Task: estimate the r²SCAN result for Al3InGa2N6 [P1] (remark: doubtful: it includes the strain energy of another functional's geometry).
Answer: ΔH_mix relative to AlGaN2 (Cm) and AlInN2 (Cm) 13.57 meV atom⁻¹

Task: estimate the r²SCAN result for Nb2CN [Amm2].
Answer: average volume per atom 11 Å^3/atom

Q: What does r²SCAN give for Si2SnGe [P-4m2]?
A: The average volume per atom is 24 Å^3/atom.

Task: estimate the BLYP result for the (001) surface of FeB-type zirconium monosilicide (5.3 Å thin film).
Answer: computed electronic band gap 0.0 eV
As measured, bulk ZrSi (B27, Pnma) has a band gap of 0 eV (metallic, no gap).

Q: What does LDA give for the (11-20) surface of zinc silicon nitride [R3m] (6.1 Å thin film)?
A: The computed electronic band gap is 1.5 eV.

Q: What does GGA-PBEsol give for Sr2CN2Cl2 [C2/m]?
A: The average volume per atom is 21 Å^3/atom.
When Sr2CN2Cl2 (C2/m) is measured, the volume is 20.98 Å³/atom (diffraction).

Q: What does LDA give for Cs3BiSbBr9 [P3m1] (remark: doubtful: it includes the strain energy of another functional's geometry)?
A: The ΔH_mix relative to Cs3Bi2Br9 (P-3m1) and Cs3Sb2Br9 (P-3m1) is 0.412 meV atom⁻¹.

Task: estimate the WC result for the (10-10) surface of CoNi [R-3m] (5.6 Å thin film) (remark: doubtful).
Answer: net magnetization 1.2 Bohr magnetons per atom

Q: What does PET-MAD-S 1.6 (machine-learned potential) give for the (11-20) surface of ThAg2 [P6/mmm] (12.0 Å thin film)?
A: The surface formation energy is 1.3 J m-2.

Q: What does PBE0@PBE give for a sheet of WMoS2Se2 [Cm] (1 layer)?
A: The valence band maximum below the vacuum level is 6.0 eV.

Q: What does GGA-PBE give for the (111) surface of cubic argentous oxide [Pn-3m] (8.3 Å thin film)?
A: The electron affinity is 4.6 eV.

Q: What does LDA give for the (11-20) surface of wurtzite MgTe [P63mc] (11.4 Å film)?
A: The electron affinity is 3.6 eV.

Q: What does r2SCAN+rVV10 give for the (10-10) surface of hexagonal diplatinum silicide (16.9 Å thin film)?
A: The WF is 5.2 eV.
In experiments on Pt2Si (I4/mmm), the work function is 5.6 eV.

Q: What does SCAN give for a neutral In vacancy defect (site 2 of 2) in InAl2Sb3 [P1] (24 atoms per supercell)?
A: The computed max. energy gap near EF is 0.713 eV and the computed occupied-unoccupied gap is 0.000 eV.

Task: estimate the GGA-PBE result for Ga4Sc2AlInO12 [P1].
Answer: electron band mass 0.32 m_e

Q: What does PW91 give for the (010) surface of RhIrO4 [Cmmm] (12.9 Å thin film)?
A: The D(E) averaged from about 0.2 eV below to about 0.2 eV above EF is 0.681 states/eV per atom.

Q: What does rigid-ion Morse (force field) give for BaSrZr2O6 [I-42m] (remark: without LO-TO splitting)?
A: The highest Γ-point phonon frequency is 943 1/cm.

Task: estimate the PBE+D3(BJ) result for a freestanding sheet of LaOBiS2 [P4/nmm] (2-layer stack).
Answer: computed lowest direct bandgap 0.655 eV
Experiment gives bulk LaOBiS2 (tetragonal layered, CeOBiS2 type, P4/nmm) a band gap of 1.0 eV (powder, diffuse reflectance).

Task: estimate the PET-OMAD-S (machine-learned potential) result for Ag2Mg3Zn [P6_3/mmc].
Answer: ω_max(Γ) of the simulation cell 414.4 1/cm

Q: What does MACE-MPA-0+D3(BJ) (machine-learned potential) give for a neutral Ti vacancy (site 2 of 2) in Ti3GeO8 [P2/m] (48-atom cell, from the pure elements)?
A: The ΔEf is 13.7 eV.

Task: estimate the B3LYP result for Pd2TeSeS2 [P21] (remark: doubtful: it includes the strain energy of another functional's geometry).
Answer: ΔH_mix relative to PdSeS (Pca21) and PdTeS (Pca21) 7.500 meV atom⁻¹

Task: estimate the GGA-PBE result for the (110) surface of molybdenum (11.2 Å thin film).
Answer: D(E) averaged from about 0.2 eV below to about 0.2 eV above EF 0.844 states/eV per atom

Task: estimate the GGA-PBE result for the (110) surface of TiMoFe2 [P4/mmm] (4.2 Å thin film).
Answer: D(E) averaged from about 0.2 eV below to about 0.2 eV above EF 1.018 states/eV per atom, spin polarisation in the vicinity of the Fermi level 2.00 % and maximum local spin moment 0.706 μB

Q: What does GGA-PBE give for a neutral H interstitial in NiAs-type PtSb [P63/mmc] (32-atom cell)?
A: The D(E) averaged from about 0.4 eV below to about 0.4 eV above EF is 0.467 states/eV per atom.

Task: estimate the r²SCAN result for the (100) surface of TiPtSiGe [Pmn21] (7.3 Å film).
Answer: WF 4.5 eV

Q: What does GGA-PBEsol give for ReMoP2As2 [P1]?
A: The D(E) averaged from about 0.4 eV below to about 0.4 eV above EF is 0.292 states/eV per atom.

Task: estimate the GGA-PBEsol result for a neutral Te vacancy defect (next to 1 Bi and 2 Sb) in a sheet of BiSbTe3 (20 atoms per supercell) (remark: doubtful).
Answer: valence band maximum below the vacuum level 4.7 eV

Q: What does PW91 give for the (001) surface of IrCoSi2 [P2_1] (9.2 Å thin film)?
A: The computed electronic band gap is 0.0 eV.

Task: estimate the GGA-PBE result for LiI [Fm-3m].
Answer: static relative permittivity 21
In the lab, it shows a static permittivity of 16.85.

Task: estimate the r²SCAN result for a substitutional Ga impurity at the Si site (site 3 of 5) in Si5C [P-6m2] (on 1 of 30 sublattice sites).
Answer: lattice parameter along the a axis 3.564 Å, c 18.19 Å, average of the 4 shortest interatomic distances from the doping site 2.313 Å and ΔV_atom/V_atom -0.003 %

Q: What does GGA-PBEsol give for C substituting for N (site 3 of 4) in GaIn3N4 [P3m1] (6.25% C)?
A: The lattice parameter along the a axis is 3.438 Å, the c is 11.29 Å, the average of the 4 shortest interatomic distances from the doping site is 2.145 Å and the ΔV_atom/V_atom is 0.391 %.

Q: What does revPBE give for a sheet of MoReSe4 [Cm] (2 layers)?
A: The D(E) averaged from about 0.2 eV below to about 0.2 eV above EF is 0.428 states/eV per atom.